Simulation summary

PBE+D3(BJ) predicts that a neutral Ga interstitial in ordered GaTe0.25Se0.5S0.25 (space group No. 156) (32 atoms/cell) has a calculated maximum gap around the Fermi energy of 0.517 eV and a calculated electronic gap between occupied and empty levels of 0.000 eV.

LDA gives ordered PbS0.875Se0.125 (space group No. 10) a calculated maximum gap around the Fermi energy of 0.229 eV and a calculated electronic gap between occupied and empty levels of 0.229 eV.

GGA-PBEsol predicts that wurtzite GaN (at a (0001) biaxial strain of -0.75%) has a calculated maximum gap around the Fermi energy of 1.922 eV and a calculated electronic gap between occupied and empty levels of 1.922 eV. In the lab, unstrained GaN (2H, P63mc) shows a band gap of 3.39 eV (300 K).

HSE gives a neutral Se vacancy in SnSSe (space group P63mc) (under +1.6% of biaxial strain in the (0001) plane (on the ordered crystal's own axes), 24-atom cell) a calculated maximum gap around the Fermi energy of 0.771 eV and a calculated electronic gap between occupied and empty levels of 0.771 eV. As measured, SnSSe (alloy, P-3m1) has a band gap of 1.59 eV (nanostructure, diffuse reflectance).

LDA gives scheelite LaNbO4 a calculated maximum gap around the Fermi energy of 4.070 eV and a calculated electronic gap between occupied and empty levels of 4.070 eV. In experiments on LaNbO4 (monoclinic fergusonite, C2/c), the band gap is 4.35 eV (powder, UV-vis diffuse reflectance).

vdW-DF-cx gives Al at the Cd position (site 2 of 2) in Cd2Zn4Se3Te3 (space group No. 156) (16.7% Al doping) a calculated maximum gap around the Fermi energy of 0.491 eV and a calculated electronic gap between occupied and empty levels of 0.000 eV.

HSE06@PBE gives Te at the Se position in ordered SnS1.5Se0.5 (space group No. 44) (1 out of 4) a calculated maximum gap around the Fermi energy of 0.807 eV and a calculated electronic gap between occupied and empty levels of 0.807 eV.

HSE06@PBE predicts that a neutral Se monovacancy (next to 2 Al and 1 Ga) in a sheet of ordered Al0.5In0.25Ga0.25Se (32 atoms/cell) has a calculated maximum gap around the Fermi energy of 1.681 eV and a calculated electronic gap between occupied and empty levels of 1.681 eV.

PBE+D3(BJ) predicts that ordered W0.5Mo0.5Se2 (space group No. 187) (at a (0001) biaxial strain of +3%) has a calculated maximum gap around the Fermi energy of 0.607 eV and a calculated electronic gap between occupied and empty levels of 0.607 eV. As measured, W0.5Mo0.5Se2 (monolayer, P63/mmc) has an optical gap of 1.57 eV (monolayer, 300 K, photoluminescence).

PBE0@PBE gives neutral Ga on the B site (site 4 of 5) in GaB5As6 (space group No. 8) (36 atoms/cell) a calculated maximum gap around the Fermi energy of 1.712 eV and a calculated electronic gap between occupied and empty levels of 1.712 eV.

r²SCAN predicts that P at the O position (next to 2 Ge and 1 Sn) in ordered Ge0.5Sn0.5O2 (space group No. 65) (1 out of 16) has a calculated maximum gap around the Fermi energy of 0.404 eV and a calculated electronic gap between occupied and empty levels of 0.404 eV.

HSE06@PBE predicts that a neutral Sb monovacancy in PbSb2O3S3 (space group No. 8) (27 atoms/cell) (remark: doubtful) has a calculated maximum gap around the Fermi energy of 1.107 eV.

GFN1-xTB (tight binding) predicts that neutral Ge on the Si site (next to 1 Ge and 3 Si) in ordered Si0.5Ge0.5 (space group No. 160) (+2.4% biaxial strain in the (0001) plane (cubic {111}), 32-atom supercell) has a calculated maximum gap around the Fermi energy of 0.244 eV and a calculated electronic gap between occupied and empty levels of 0.244 eV. In experiments on Si0.5Ge0.5 (alloy, amorphous), the optical gap is 1.43 eV (film, hydrogenated a-Si,Ge:H, about 50 at.% Ge, magnetron sputtered, Tauc plot).

r²SCAN gives Ge3N4 (space group No. 220) a calculated maximum gap around the Fermi energy of 1.947 eV and a calculated electronic gap between occupied and empty levels of 1.947 eV.

GGA-PBEsol gives ordered PbS0.5Se0.5 (space group No. 156) a calculated maximum gap around the Fermi energy of 1.051 eV and a calculated electronic gap between occupied and empty levels of 1.051 eV. Measurements on PbS0.5Se0.5 (alloy, Fm-3m) find a band gap of 0.33 eV (300 K).

GGA-PBEsol gives Ge at the Al position in InGaAlN3 (space group No. 156) (1 out of 4) a calculated maximum gap around the Fermi energy of 0.384 eV and a calculated electronic gap between occupied and empty levels of 0.000 eV.

GGA-PBEsol gives a neutral Ge monovacancy in ZrGeO4 (space group No. 65) (24 atoms/cell) a calculated maximum gap around the Fermi energy of 2.339 eV and a calculated electronic gap between occupied and empty levels of 0.263 eV.

HSEsol predicts that Ba2ScTaO6 (space group No. 38) has a calculated maximum gap around the Fermi energy of 2.882 eV and a calculated electronic gap between occupied and empty levels of 2.882 eV. Experiment gives Ba2ScTaO6 (Fm-3m) a band gap of 4.66 eV (powder, diffuse reflectance).

GFN1-xTB (tight binding) gives ordered Ge0.25Si0.75 (space group No. 156) a calculated maximum gap around the Fermi energy of 0.297 eV and a calculated electronic gap between occupied and empty levels of 0.297 eV.

GGA-PBEsol gives Ga at the Ge position in ordered Si0.5Ge0.5O2 (space group No. 65) (1 out of 4) a calculated maximum gap around the Fermi energy of 2.638 eV and a calculated electronic gap between occupied and empty levels of 0.000 eV.

rSCAN gives a neutral Te monovacancy (site 3 of 3) in Zn6S2SeTe3 (space group No. 156) (36 atoms/cell) a calculated maximum gap around the Fermi energy of 0.661 eV and a calculated electronic gap between occupied and empty levels of 0.661 eV.

GGA-PBE gives MnSO4 (space group Cmcm) a calculated maximum gap around the Fermi energy of 1.327 eV and a calculated electronic gap between occupied and empty levels of 1.327 eV.

MS2 gives MgSiO3 (space group No. 44) a calculated maximum gap around the Fermi energy of 4.776 eV and a calculated electronic gap between occupied and empty levels of 4.776 eV. Experiment gives MgSiO3 (enstatite, Pbca) a band gap of 8.8 eV (300 K, normal-incidence specular reflectance).

HSE06@PBE predicts that the neutral H interstitial in ordered Sn1.5Ge1.5N4 (space group No. 174) (28 atoms/cell) has a calculated maximum gap around the Fermi energy of 1.605 eV, a calculated electronic gap between occupied and empty levels of 1.605 eV, a total spin magnetic moment of the cell of 1 μB and a largest atomic spin magnetic moment of 0.244 μB.